DFT results

Formula  Symmetry  Case  observed  Theory  Remark  Result
NpSeO5  -  two-dimensional structure  -  r²SCAN  -  total magnetic moment per atom 0.14 μB per atom
tetragonal ordered Hf0.8Zr0.2Mn  P4/mmm  -  -  GGA-PBEsol  doubtful: the cell isn't fully relaxed  total magnetic moment per atom 0.07 μB per atom
tetragonal LuGaSn2  P4/nmm  -  -  PET-OMAD-S (machine-learned potential)  -  minimum optical phonon frequency ω_min at the Γ point (imaginary modes negative) 30.03 cm⁻¹
Pt5Pd3  R-3m  -  -  SevenNet-0 (machine-learned potential)  -  average volume per atom 15.6 A^3/atom
monoclinic C6H8N2  P21/c  pressure: 6 GPa  -  r2SCAN+D3(BJ)  -  minimum optical phonon frequency ω_min at the Γ point (imaginary modes negative) 103.3 cm⁻¹
Cu3Au-type Ni3Sn  -  biaxial ε∥ = -1%, (001) plane  unstrained Ni3Sn (P63/mmc): band gap 0 eV (metallic, no gap)  HSE  -  theoretical E_gap 0.00 eV
trigonal ordered TiReS1.5Te2.5  P3m1  -  -  rVV10  doubtful  maximum spin magnetic moment on a single atom 0.530 μB
VCl3  -  two-dimensional structure  -  GGA-PBEsol  -  D(E) averaged from about 0.2 eV below to about 0.2 eV above EF 0.963 states/eV per atom; DOS spin polarization near EF 100 %; maximum spin magnetic moment on a single atom 1.775 μB
monoclinic Co3Pd5  P2/m  -  -  MACE-MPA-0 (machine-learned potential)  not the ground state  Hill-averaged shear modulus GH 75.86 GPa; Young's modulus E in the Hill approximation 197.6 GPa; ω_max(Γ) of the simulation cell 212.4 cm⁻¹; VRH Poisson's ratio 0.303; isotropic aggregate VP 5.048 km/s; isotropic aggregate VS 2.686 km/s
monoclinic C26H12Br4FeO2S12  C2/c  -  -  rVV10  -  D(E) averaged from about 0.4 eV below to about 0.4 eV above EF 0.112 states/eV per atom; DOS spin polarization near EF -41.10 %; maximum spin magnetic moment on a single atom 3.641 μB
Ca2GaTaO6  I4/m  -  -  GGA-PBEsol  -  formation energy from the elements -2.86 eV atom⁻¹
trigonal Mg3S2Te  P-3m1  under uniaxial strain of -2% in the [11-20] direction  -  HSE  -  average volume per atom 19.9 A^3/atom
monoclinic Bi2ScS4Cl  C2/m  -  -  vdW-DF3-opt1  -  theoretical E_gap 1.58 eV
tetragonal K2TeI2Br2  P42/mnm  -  -  r²SCAN  -  average volume per atom 40.7 A^3/atom
triclinic TiVMn2S8  P1  -  -  r2SCAN+rVV10  -  crystallographic density Dx 3.493 g/cm^3; nearest-neighbor distance averaged over all atoms 2.322 Å; cell length a 6.634 Å; b-axis lattice constant 6.692 Å; lattice parameter c 10.51 Å
hexagonal BaRh2Sn  P63/mmc  -  -  LDA+SOC  -  average volume per atom 23.8 A^3/atom
tetragonal LiMgBN2  I-4m2  -  -  AFQMC  -  cohesive energy 4.849 eV atom⁻¹
monoclinic LuTaSe4  P2/c  pressure: 2 GPa  -  HSE  -  cell length a 6.417 Å; b-axis lattice constant 6.858 Å; lattice parameter c 6.672 Å; crystallographic density Dx 7.818 g/cm^3; nearest-neighbor distance averaged over all atoms 2.545 Å; shortest bond length from Ta to its first coordination sphere 2.418 Å
hexagonal ordered GaTe0.5Se0.5  P-6m2  P-6m2-ordered, unlike-pair fraction 33%  GaTe0.5Se0.5 (alloy, monoclinic, C2/m): band gap 1.8 eV (nanostructure, photoluminescence)  MS1  -  theoretical E_gap 0.63 eV
rhombohedral KScC2O6  R-3  constrained to the KTlC2O6 lattice  -  HSE  -  electron effective mass m* 1.29 m_e
cubic SrAlBr6  Fm-3m  -  -  HSEsol  -  theoretical E_gap 0.00 eV
trigonal Sn2As2Te5  P-3m1  biaxial ε∥ = -0.5%, (0001) plane  -  r2SCAN+rVV10  -  average volume per atom 29.6 A^3/atom
triclinic WS3  P-1  -  -  HSE06+D3(BJ)  doubtful: it includes the strain energy of another functional's geometry  formation energy from the elements -0.44 eV atom⁻¹
Mg3CdSnO6  R3m  -  -  PET-OMat-S (machine-learned potential)  -  bulk modulus 102 GPa
HgAlNO  Pmma  -  -  HSE  -  average volume per atom 15.9 A^3/atom
TiMoRu2  P4/mmm  -1.6% biaxial strain in the (100) plane  -  GGA-PBEsol  doubtful: the average over energy may be far from the value at the Fermi level itself, and can even change the other way  D(E) averaged from about 0.2 eV below to about 0.2 eV above EF 0.746 states/eV per atom
cubic HfZrPtCo  F-43m  -  -  r²SCAN  -  total magnetic moment per atom 0.30 μB per atom
orthorhombic CaPdMn  Imma  -  -  SevenNet-0 (machine-learned potential)  not the ground state  average volume per atom 19.9 A^3/atom
tetragonal CrRh4NiAl2  P4/mmm  -  -  SevenNet-l3i5 (machine-learned potential)  -  formation energy from the elements -0.57 eV atom⁻¹
B5P2Bi2Sb  R3m  -3.6% biaxial strain in the (11-20) plane, other dimensions held  -  PET-OMat-S (machine-learned potential)  -  E_strain 38.66 meV atom⁻¹; mean biaxial stress (tension positive) -11.17 GPa
rhombohedral Hf3Mo2C2N3  R3m  pressure: 7.5 GPa  -  LDA  -  D(E) averaged from about 0.2 eV below to about 0.2 eV above EF 0.395 states/eV per atom
trigonal RbLiGeF6  P312  -  -  GGA-PBEsol  -  elastic Debye temperature θD 274.2 K